Calculated properties

## cesium lutetium bromide Cs3LuBr6 [Fm-3m], under an applied pressure of 1.5 GPa
DFT-PBE results
volume per atom: 43.2 Å³ per atom

## Ba-Nd-In compound Ba2NdIn [Fm-3m]
DFT-PBE results
volume per atom: 41.4 Å³ per atom

## Pd6GeBi [R-3m], +3% (0001) biaxial strain
DFT-PBE results
volume per atom: 17.2 Å³ per atom

## ordered W0.5Mo0.5S0.5Te1.5 [P3m1]
rVV10 results
volume per atom: 24.3 Å³ per atom

## tungsten hafnium sulfide W3HfS8 [P-6m2]
PBE+D3(BJ) results
volume per atom: 18.3 Å³ per atom

## PbCdSeTe [R3m], +2.4% biaxial strain in the (10-10) plane
PET-OMat-S (machine-learned potential) results
volume per atom: 30.6 Å³ per atom

## wurtzite AlN, +1% [11-20] uniaxial strain
MEAM (force field) results
volume per atom: 10.5 Å³ per atom
experiment: unstrained AlN (P63mc): volume 10.43 Å³/atom (diffraction)

## Ti3Ta3C4Si2 [P3m1], +4.5% (10-10) biaxial strain
DFT-PBEsol results
volume per atom: 12.9 Å³ per atom

## Al4NPAs2 [R3m], under an applied pressure of 6 GPa
PET-OMAD-S (machine-learned potential) results
volume per atom: 17.8 Å³ per atom

## calcite-type InBO3 [R-3c], -1% (0001) biaxial strain
DFT-PBEsol results
volume per atom: 10.4 Å³ per atom
experiment: unstrained InBO3 (R-3c): volume 10.36 Å³/atom (296 K, diffraction)

## TiPdTe2S2 [P2/m]
PET-OMat-S (machine-learned potential) results
volume per atom: 23.1 Å³ per atom

## ordered ZnS0.5Se0.25Te0.25 [P3m1], P3m1 chemical order, 20% hetero-pairs
Stillinger-Weber (force field) results
volume per atom: 22.9 Å³ per atom

## MgGeNP [P3m1]
DFT-r2SCAN results
volume per atom: 16.8 Å³ per atom

## calcium hafnium tungsten sulfide CaHf2W2S6 [P4/mmm]
DFT-PBEsol results
volume per atom: 19.0 Å³ per atom

## GePb5 [I-4m2], under an applied pressure of 1 GPa
MACE-MPA-0 (machine-learned potential) results
volume per atom: 37.8 Å³ per atom

## Cd3Hg3S4Se2 [P3m1]
DFT-PBE results
volume per atom: 27.8 Å³ per atom